Computed values

Within TPSS, Pd$_{2}$Ni$_{2}$SiGe$_{3}$ (Pm, No. 6) is found to have a density of states N(E) averaged over approximately E$_{F}$ ± 0.2 eV of 0.322 states/eV per atom.

Ca3ZrSn2O9 (Cmmm) (on the lattice of Pb3ZrSn2O9) was studied in DFT (PBEsol) (remark: doubtful), where its directional harmonic mean hole mass ⟨1/m$_{h}$*⟩⁻¹ equals 1.202 m_e.

Within rSCAN, ZrTi$_{4}$N$_{5}$ (I4/m, No. 87) (biaxially strained by +2% in the (001) plane) is found to have a calculated VBM–CBM gap of 0.0 eV.

MnCu$_{2}$V$_{2}$O$_{8}$ (P-1, No. 2) was studied in r2SCAN meta-GGA, where its magnetic moment equals 0.0 Bohr magnetons per atom.

Within r2SCAN+rVV10, PbGe$_{3}$Se$_{4}$ (Pm, No. 6) (biaxially strained by +3% in the (001) plane) is found to have an electron band mass of 0.32 m_e.

Rb$_{5}$Sr$_{2}$Bi$_{3}$ (I4/mmm, No. 139) was studied in PET-OMat-S (machine-learned potential), where its formation energy from the elements equals -0.5 eV/atom.

Experimentally, ZnO (P63mc) has a bulk modulus of 143.5 GPa (zincite, single crystal, 298 K, adiabatic). Within r2SCAN meta-GGA, zinc monoxide is found to have a bulk modulus of 149 GPa.

Within r2SCAN+rVV10, CrVS$_{4}$ (P-6m2, No. 187) (biaxially strained by -1.5% in the (0001) plane) is found to have a density of states N(E) averaged over approximately E$_{F}$ ± 0.2 eV of 0.139 states/eV per atom, a spin polarization around the Fermi energy of -32.19 % and a maximum local spin moment of 0.903 Bohr magnetons.

ZnCd$_{2}$F$_{2}$Br$_{4}$ (P4/mmm, No. 123) was studied in PBE0@PBE, where its calculated VBM–CBM gap equals 3.2 eV.

Within DFT (PBEsol), MgZnO$_{2}$ (P3m1, No. 156) (P3m1 ordering, 33% unlike pairs) is found to have a formation energy from the elements of -2.1 eV/atom.

Sc$_{2}$Ge$_{2}$Te$_{5}$ (P-3m1, No. 164) (P-3m1 ordering, 0% unlike pairs) was studied in rev-vdW-DF2, where its cell volume per atom equals 28 Å3/atom.

As measured, unstrained MoS2 (P63/mmc) has a highest zone-centre phonon of 470 cm⁻¹ (300 K, infrared reflectivity). Within PBE+D3(BJ), rhombohedral moly disulfide (biaxially strained by +2.25% in the (0001) plane) (remark: without LO-TO splitting) is found to have a highest optical phonon frequency at Γ of 452 1/cm.

In2GeSiO7 (Cm) was studied in MACE-MPA-0 (machine-learned potential), where its cell volume per atom equals 13 Å3/atom.

GeSb$_{2}$SeTe$_{3}$ (R3m, No. 160) was studied in DFT (PBEsol) (remark: doubtful), where its density of states N(E) averaged over approximately E$_{F}$ ± 0.2 eV equals 0.258 states/eV per atom.

Within HSE06@PBE, Al2PAs (P3m1) (+2% biaxial strain in the (0001) plane) is found to have a calculated smallest direct gap of 2.282 eV.

HfTiNb$_{2}$N$_{4}$ (P2/m, No. 10) (biaxially strained by +1.5% in the (001) plane) was studied in MACE-MPA-0 (machine-learned potential), where its cell volume per atom equals 11 Å3/atom.

When unstrained BaTiO3 (P4mm) is measured, the Poisson's ratio is 0.31 (polycrystal), the longitudinal speed of sound is 5470 m/s, or 5.47 km/s (298 K, poled ceramic, along poling axis, constant D (piezoelectrically stiffened)) and the transverse speed of sound is 3160 m/s (298 K, poled ceramic, constant D). Within DFT (PBE), BaTiO3 (Pm-3m) (on the lattice of BaSnO3) is found to have a Poisson's ratio ν$_{H}$ in the Hill approximation of 0.173, a v$_{L}$ (polycrystal) of 5.833 km/s, a polycrystalline transverse sound velocity of 3.666 km/s and a θ$_{D}$^el of 486.5 K.

Within r2SCAN meta-GGA, Hf$_{3}$Zr$_{3}$AlGe (R-3, No. 148) is found to have a density of states N(E) averaged over approximately E$_{F}$ ± 0.4 eV of 1.052 states/eV per atom.

L12 PtNi$_{3}$ was studied in DFT (PBEsol), where its cell volume per atom equals 12 Å3/atom.

Measurements on unstrained TiN (Fm-3m) find a density of 5.43 g/cm³ (theoretical density). Within DFT-LDA, rock-salt TiN (Fm-3m) (-4.5% biaxial strain in the (001) plane) is found to have a theoretical density of 6.066 g/cm³, a mean nearest-neighbour (NN) spacing of 1.995 angstrom, a shortest center-to-vertex distance in the N coordination polyhedron of 1.995 angstrom, a first-shell N bond distance (max.) of 2.129 angstrom and a relative change in the (001) interplanar spacing of 1.918 %.

Within DFT (PBEsol), SrPt2As2 (P4/nmm) is found to have a cell length a of 4.459 angstrom, a unit cell dimension c of 9.871 angstrom, a theoretical density of 10.62 g/cm³ and a mean nearest-neighbour (NN) spacing of 2.674 angstrom.

Within DFT (PBE), HfZr$_{3}$C$_{4}$ (C2/m, No. 12) is found to have a density of states N(E) averaged over approximately E$_{F}$ ± 0.2 eV of 0.147 states/eV per atom.

Within DFT (PBE), VPtSe2Te2 (Pm) (remark: doubtful: it includes the strain energy of another functional's geometry) is found to have a formation energy from the elements of -0.3 eV/atom.

Li$_{4}$BaEu$_{2}$Pb$_{8}$ (C2/m, No. 12) was studied in PBE+U, where its formation energy from the elements equals -0.4 eV/atom.